DFT results

When WGeSi (Ibam) (+2.4% uniaxial strain along [010], other dimensions held) is calculated with DFT-PBE, the calculated E_gap is 0.0 eV.
When SnAg₂Te₃ (Cc) is calculated with DFT-PBEsol, the calculated E_gap is 0.0 eV. As measured, SnAg2Te3 (phase not stated) has a band gap of 0.08 eV (thermal gap, transport).
We ran optB88-vdW on PbSc₃C (Pm-3m) (-0.75% biaxial strain in the (001) plane) and found that its calculated E_gap is 0.0 eV.
We ran PBE0 on rock-salt SnTe (at 1.5 GPa) (remark: doubtful: the run may have ended in a false, metastable or unconverged electronic or spin state) and found that its calculated E_gap is 0.6 eV. In experiments on SnTe (Fm-3m) at ambient pressure, the band gap is 0.18 eV.
When Zr₃HfSe₈ (R-3m) is calculated with DFT-PBE, the calculated E_gap is 0.0 eV.
When WMoS4 (P-6m2) (-2.4% biaxial strain in the (0001) plane) is calculated with DFT-r2SCAN, the calculated E_gap is 1.0 eV. Experiment gives unstrained WMoS4 (alloy, P63/mmc) a band gap of 1.4 eV (photoluminescence at ambient conditions).
When NiNbSi (F-43m) is calculated with revTPSS, the calculated E_gap is 0.0 eV.
We ran DFT-PBE on AlCo₂Ti (P4/mmm) (-2.4% uniaxial strain along [001]) and found that its calculated E_gap is 0.0 eV.
We ran PBE0@PBE on GaInY₂O₆ (R3) and found that its calculated E_gap is 5.2 eV.
When ZrLu₂N₂S₂ (P-6m2) is calculated with RPBE, the calculated E_gap is 1.0 eV.
When HfSSe (P6₃mc) (at 1 GPa) is calculated with DFT (LDA), the calculated E_gap is 0.0 eV.
When BaCu2S2 (I4/mmm) (+1% uniaxial strain along [100]) is calculated with RPBE, the calculated E_gap is 0.7 eV. When unstrained BaCu2S2 (phase not stated) is measured, the band gap is 2.3 eV.
We ran PBEsol+U on BaSnTi2O6 (P4mm) and found that its calculated E_gap is 1.8 eV.
We ran HSE06@PBE on Zn3SeTe2 (P3m1) and found that its calculated E_gap is 1.5 eV.
We ran vdW-DF-cx on ScCu3Se3 (R-3) (+3% biaxial strain in the (0001) plane) and found that its calculated E_gap is 1.1 eV.
When Al₂GaInN₄ (Pm) (-1.2% biaxial strain in the (010) plane) is calculated with HSE06@PBE, the calculated E_gap is 3.0 eV.
When AlInCu₂O₄ (P2/m) is calculated with GW (G0W0 from PBEsol), the calculated E_gap is 2.2 eV.
When GeCSi₁₀ (Cm) (+1.12% shear strain between [010] and [001]) is calculated with DFT-r2SCAN, the calculated E_gap is 0.2 eV.
We ran DFT (LDA) on β-ZnNi (Pm-3m) and found that its calculated E_gap is 0.0 eV.
When awaruite (FeNi₃) (+2.4% biaxial strain in the (001) plane, other dimensions held) is calculated with DFT-PBE, the calculated E_gap is 0.0 eV.
When ScIn2GaO6 (R3) is calculated with GW (G0W0 from PBE), the calculated E_gap is 3.9 eV.
When GaBP₂ (P3m1) is calculated with GLLB-SC, the calculated E_gap is 0.7 eV.
When Zr₂BaSrO₆ (Pmm2) is calculated with HSE06@PBE, the calculated E_gap is 5.2 eV.
We ran PBE0@PBE on Zn₄SSe₂Te (Pmm2) and found that its calculated E_gap is 2.8 eV.
We ran GW (G0W0 from PBE) on ZnSiO3 (R32) and found that its calculated E_gap is 5.5 eV.
When AlInN₂ (Pmc2₁) (+0.8% biaxial strain in the (001) plane) is calculated with HSE06@PBE, the calculated E_gap is 2.3 eV. When Al0.5In0.5N (alloy, wurtzite, P63mc) is measured, the optical gap is 2.56 eV (film, sputtered on sapphire, degenerate n-type 10^20-10^21 cm-3, Burstein-Moss shifted).
When W2MoO9 (P-3m1) (+2.4% biaxial strain in the (11-20) plane, other dimensions held) is calculated with HSE06@PBE, the calculated E_gap is 2.0 eV.
When ZnMgO₂ (P3m1) (+1.6% uniaxial strain along [0001], other dimensions held) is calculated with GW (G0W0 from PBE), the calculated E_gap is 3.3 eV. In experiments on ZnMgO2 (alloy, P63mc), the band gap is 4.5 eV (film).
When Li2TaNbO6 (R-3) (+2% biaxial strain in the (10-10) plane) is calculated with HSE06@PBE, the calculated E_gap is 4.6 eV.
We ran GW (G0W0 from PBE) on rock-salt MgSe (Fm-3m) and found that its calculated E_gap is 3.0 eV. When MgSe (zinc blende, F-43m) is measured, the band gap is 4.05 eV (300 K).
When Lu₂MgO₄ (I4/mmm) (at 6 GPa) is calculated with AM05, the calculated E_gap is 3.5 eV.
When CrPbSi (C2) is calculated with DFT-PBEsol, the calculated E_gap is 0.0 eV.